Compound	Space group	System	measured	Method	Remark	Result
SeS	P1	+3% biaxial strain in the (010) plane	-	rVV10	doubtful: it relaxed to a cell whose proportions differ from the given one's by over 8%	volume 25.7 A^3/atom
Na4H2O2BrCl	Pm, #6	-3% strain applied along the [010] axis	-	PET-OMat-S (machine-learned potential)	without LO-TO splitting	ω_max(Γ) 3676 1/cm
Lu2In2S	R-3m, #166	-	-	PBEsol	without LO-TO splitting	ω_max(Γ) 321 1/cm
LiIBr2	P63/mmc, #194	-	-	WC	without LO-TO splitting	ω_max(Γ) 260 1/cm
ordered ZnSe0.25Te0.75	R3m, #160	-	-	r2SCAN	-	lowest zone-center optical phonon frequency (negative if imaginary) 36.19 1/cm; directionally averaged lattice thermal conductivity κ_L at room temperature 9.636 W/(m·K); κ_L (⊥ c, 300 K) 9.807 W/(m·K); directionally averaged lattice thermal conductivity at room temperature without isotope scattering 9.992 W/(m·K)
SnSi13	R3m, #160	-	-	r2SCAN	doubtful	c-axis κ_lat at room temperature 24.75 W/(m·K)
YAl2B2N5	Imm2, #44	-	-	HSE06	-	calculated minimum direct band gap 2.369 eV
NaBiSn2O6	R3, #146	-	-	r2SCAN+D3(BJ)-ATM	-	formation enthalpy -1.75 eV atom⁻¹
Mg3Pd4Zn2	P-3m1	-	-	PBEsol	-	resistivity ρ at 300 K 9.1 μΩ·cm
Ga4Al3NSb6	R3m, #160	-	-	PET-MAD-S 1.6 (machine-learned potential)	-	volume 26.4 A^3/atom
Se	P3121, #152	-	volume = 27.26 Å³/atom (diffraction)	PET-OMAD-S+D3(BJ) (machine-learned potential)	doubtful: it relaxed to a cell whose proportions differ from the given one's by over 8%	volume 22.4 A^3/atom
K2AuCuTe2	C2/m	-	-	r2SCAN+D4	-	m_h* (harmonic average over directions) 0.361 m_e
ordered Zr0.5Ti0.5N	Pmmn, #59	-	-	MN15-L	-	density of states N(E) averaged over approximately E_F ± 0.2 eV 0.352 states/eV per atom
MgLa2SiO6	R-3, #148	-	-	PBEsol	doubtful: two programs disagree under PBEsol	Debye characteristic temperature from elastic data 485.1 K
SrMg2InGe	I4mm	-	-	LDA (VWN)	-	density of states N(E) averaged over approximately E_F ± 0.2 eV 0.281 states/eV per atom
BaSrLaRuO6	R3, #146	+1.5% strain applied along the [11-20] axis	-	rev-vdW-DF2	not the ground state	maximum local spin moment 1.948 Bohr magnetons